SCAN predicts that Pd₃Ru₂Si₁₀ (space group I4/mmm, #139) has a calculated bandgap of 0.00 eV.
In the lab, BP (F-43m) shows a shear modulus of 136 GPa, a Young's modulus of 362 GPa (polycrystal, nanoindentation), a C11 of 354 GPa (single crystal, picosecond interferometry at room temperature), a C12 of 100 GPa (293 K), a C44 of 160 GPa (293 K) and a Poisson's ratio of 0.19. GFN1-xTB (tight binding) predicts that zinc blende BP has a Voigt–Reuss–Hill shear modulus of 135.0 GPa, an E_VRH of 317.3 GPa, an elastic modulus C11 of 304.4 GPa, an elastic modulus C12 of 91.95 GPa, an elastic modulus C44 of 158.4 GPa and a ν_VRH of 0.175.
As measured, Ca3NBi (Pm-3m) has a volume of 23.36 Å³/atom (diffraction). PBEsol predicts that antiperovskite Ca₃NBi (space group Pm3̄m, #221) has an average volume per atom of 22.9 Å3/atom.
r2SCAN predicts that ordered Sc₀.₅Al₀.₅N (space group P3m1, #156) (at 10 GPa) has a lowest ω_opt(Γ) (< 0 if imaginary) of 67.50 cm⁻¹, an average electronic part of the relative permittivity of 5.626, a zero-frequency electronic refractive index (directional average) of 2.372 and a birefringence (ne − no) of 0.104.
CHGNet 0.3.0 (machine-learned potential) gives Heusler AlFe₂Mn (+0.8% uniaxial strain along [110]) (remark: not the ground state) an energy difference ΔE with respect to the unstrained lattice of 0.253 meV/atom and a uniaxial stress (tension positive) of 0.815 GPa.
PBE+D3(BJ) gives ordered Cd₀.₅Zn₀.₅Te (space group P4̄m2, #115) (+2.4% biaxial strain in the (110) plane) an electron effective mass of 0.07 m₀.
PBE predicts that NbTaLi₂O₆ (space group Cm, #8) has an average volume per atom of 12.6 Å3/atom.
PBE gives ordered Ga₀.₅Al₀.₅Sb (space group Pmc2₁, #26) (+1.8% shear strain between [100] and [010]) an energy difference ΔE with respect to the unstrained lattice of 0.906 meV/atom and a shear stress τ of 0.532 GPa.
EAM (force field) gives AgAuMg₂ (space group Fm3̄m, #225) (-3% biaxial strain in the (111) plane) an energy difference ΔE with respect to the unstrained lattice of 21.11 meV/atom and a mean biaxial stress (tension positive) of -6.040 GPa.
LDA gives MoOS (space group P4/nmm, #129) (remark: doubtful: it relaxed to a cell whose proportions differ from the given one's by over 8%) a DOS near EF (about ±0.2 eV) of 0.514 states/eV per atom.
Experiment gives NbPb2ScO6 (alloy, Pm-3m) a band gap of 3.2 eV (optical absorption edge). PBEsol gives NbPb₂ScO₆ (space group Amm2, #38) a calculated smallest direct gap of 2.662 eV.
r2SCAN predicts that Sn₂Si₄C₅Ge (space group Pm, #6) (+1% uniaxial strain along [100]) has a DOS near EF (about ±0.4 eV) of 0.080 states/eV per atom.
PBE gives an ultrathin sheet of SnNbS₄ an E_vac − EF of 5.70 eV.
LDA gives Ga₂In₄P₃As₃ (space group Cm, #8) (-0.75% uniaxial strain along [001]) (remark: doubtful: the gap is so narrow that the bands may be crossed or inverted) a calculated bandgap of 0.08 eV.
LDA predicts that AlB2-type NbB₂ (+2% uniaxial strain along [0001]) has a DOS near EF (about ±0.2 eV) of 0.350 states/eV per atom, a mean Fermi velocity ⟨vF⟩ of 8.196 10⁵ m/s, an energy difference ΔE with respect to the unstrained lattice of 4.070 meV/atom and a uniaxial stress (tension positive) of 6.992 GPa.
HSE06@PBE gives MoSeTe (space group Pm, #6) a calculated smallest direct gap of 1.292 eV.
PBEsol predicts that AlGaScN₃ (space group I4mm, #107) (on the lattice of ScInAlN3) (remark: doubtful) has an electron effective mass of 0.29 m₀.
SevenNet-0 (machine-learned potential) gives L12 FeNi₃ a B0 of 174 GPa.
GFN1-xTB (tight binding) predicts that HfSi₅N₈ (space group I4̄, #82) has an average volume per atom of 11.0 Å3/atom.
In experiments on unstrained Ta2C (P-3m1), the volume is 13.77 Å³/atom (293 K, diffraction). MS2 gives α-Ta2C (space group P-3m1) (+1% biaxial strain in the (0001) plane) an average volume per atom of 13.8 Å3/atom.
mBJ gives Al2InGaO6 (space group P-3m1) a hole effective mass (harmonic mean over directions) of 1.703 m₀.
PBE predicts that Sn (space group Ia3̄, #206) has a DOS near EF (about ±0.2 eV) of 0.292 states/eV per atom.
PBE gives Ti₇Hf₂ (space group Amm2, #38) (+2% uniaxial strain along [100]) a DOS near EF (about ±0.2 eV) of 0.973 states/eV per atom, an energy difference ΔE with respect to the unstrained lattice of 4.830 meV/atom and a uniaxial stress (tension positive) of 3.947 GPa.
PET-OMat-S (machine-learned potential) predicts that ordered HgS₀.₂₅Se₀.₇₅ (space group P3m1, #156) has a formation energy of -0.17 eV per atom.